Calculated properties

When Y5Rh2 [C2/c, #15] is calculated with r2SCAN meta-GGA, the net moment is 0.04 μB per atom. We ran r²SCAN+rVV10 on TcI2Cl2 [Immm, #71] and found that its net moment is 0.00 μB per atom. When LaFe2Al9 [P6/mmm, #191] is calculated with r2SCAN meta-GGA, the net moment is 0.00 μB per atom. We ran r2SCAN meta-GGA on Zr2Fe2RhIrAl2 [P-4m2, #115] and found that its net moment is 0.00 μB per atom. We ran r2SCAN meta-GGA on ZrNbMn2 [I4/mmm, #139] and found that its net moment is 0.00 μB per atom. We ran r2SCAN meta-GGA on SrCa2Ni2 [C2/c] and found that its net moment is 0.13 μB per atom. When PbNi(SeO4)2 [R-3, #148] is calculated with r²SCAN+U, the net moment is 0.17 μB per atom. When RbCoRhS3 [P21/m, #11] is calculated with r2SCAN meta-GGA, the net moment is 0.00 μB per atom. We ran r2SCAN meta-GGA on Hf2ZrCo [Cmcm, #63] and found that its net moment is 0.00 μB per atom. We ran r2SCAN meta-GGA on Mg6MnSe8 [Fm-3m] and found that its net moment is 0.00 μB per atom. We ran r2SCAN meta-GGA on Cs3Na2ScF9 [P-3m1, #164] and found that its net moment is 0.07 μB per atom. When MnAg5Au6 [Immm, #71] is calculated with r2SCAN meta-GGA, the net moment is 0.00 μB per atom. When CsRbCo2Cl8 [P-1, #2] is calculated with r²SCAN+U+rVV10, the net moment is 0.00 μB per atom. When CsMnHP3O10 [C2, #5] is calculated with r²SCAN+U, the net moment is 0.00 μB per atom. We ran r2SCAN meta-GGA on YFe6Al6 [Immm, #71] and found that its net moment is 0.94 μB per atom. When LiPa2PuS4 [P2/m] is calculated with r2SCAN meta-GGA, the net moment is 0.39 μB per atom. We ran r2SCAN meta-GGA on PuAu2Zn3 [P6/mmm] and found that its net moment is 0.99 μB per atom. When Cs2MnBr4Cl2 [I4/mmm] is calculated with r²SCAN+U+rVV10, the net moment is 0.00 μB per atom. When In2GaNpCl6 [R3] is calculated with r²SCAN+U, the net moment is 0.40 μB per atom. We ran r2SCAN meta-GGA on marcasite-type manganese diantimonide and found that its net moment is 0.00 μB per atom. When Cs2ReBr5F [I4mm, #107] is calculated with r²SCAN+rVV10, the net moment is 0.00 μB per atom. When Nb4Mo3Fe [Pmmm, #47] is calculated with r2SCAN meta-GGA, the net moment is 0.00 μB per atom. When EuHAsO4 [P2/c, #13] is calculated with r2SCAN meta-GGA, the net moment is 1.00 μB per atom. We ran r2SCAN meta-GGA on Fe6Co [I4/mmm, #139] and found that its net moment is 2.53 μB per atom. We ran r2SCAN meta-GGA on CoNi3 [I4/mmm, #139] and found that its net moment is 1.02 μB per atom. In the lab, CoNi3 (Fm-3m) shows a saturation moment per atom of 0.9 μB (extrapolated to 0 K and infinite field, magnetic induction). We ran r²SCAN+U on MgCo4P12O36 [P1] and found that its net moment is 0.00 μB per atom. We ran r2SCAN meta-GGA on Ti5GaSn3 [P63/mcm, #193] and found that its net moment is 0.00 μB per atom. When Zr3FeAu [Fmmm] is calculated with r2SCAN meta-GGA, the net moment is 0.00 μB per atom. When NiPt [Cmm2, #35] is calculated with r2SCAN meta-GGA, the net moment is 0.58 μB per atom. As measured, Ni0.5Pt0.5 (alloy, Fm-3m) has a saturation moment per atom of 0.22 μB (average moment per atom). We ran r2SCAN meta-GGA on cubic perovskite gadolinium orthoaluminate and found that its net moment is 0.00 μB per atom. When BaEuMgAs2 [Cmc21, #36] is calculated with r²SCAN+rVV10, the net moment is 1.40 μB per atom. We ran r2SCAN meta-GGA on KBa2NpO5 [Immm, #71] and found that its net moment is 0.00 μB per atom.